Within HSE06, ScY₃Ga₂N₆ [#156] (lattice fixed to that of ScIn₃Ga₂N₆) is found to have a calculated bandgap of 2.55 eV.
Ta₂AlC MAX phase ((101̄0) biaxial strain, ε = -2.4%) was studied in r²SCAN, where its calculated bandgap equals 0.00 eV. Measurements on unstrained Ta2AlC (211 MAX phase, P63/mmc) find a band gap of 0 eV (a metal, no gap).
Rb₂TeBr₄I₂ [#87] was studied in LDA, where its calculated bandgap equals 1.54 eV.
Within r²SCAN, CdSbP [C2] is found to have a calculated bandgap of 0.52 eV.
scheelite-type scandium vanadate was studied in GW (G₀W₀@r2SCAN), where its calculated bandgap equals 4.03 eV. Measurements on ScVO4 (I41/amd) find an optical gap of 3.49 eV (77 K, lowest band of the luminescence excitation spectrum).
CaCl2-type platinum(IV) oxide was studied in r²SCAN, where its calculated bandgap equals 0.78 eV. As measured, PtO2 (P-3m1) has a band gap of 1.3 eV (film, optical).
Within HSE06, hexagonal magnesium boron nitride (at 4 gigapascals) is found to have a calculated bandgap of 2.65 eV.
Au₃Ag₂ [#12] (at 4 gigapascals) was studied in WC, where its calculated bandgap equals 0.00 eV.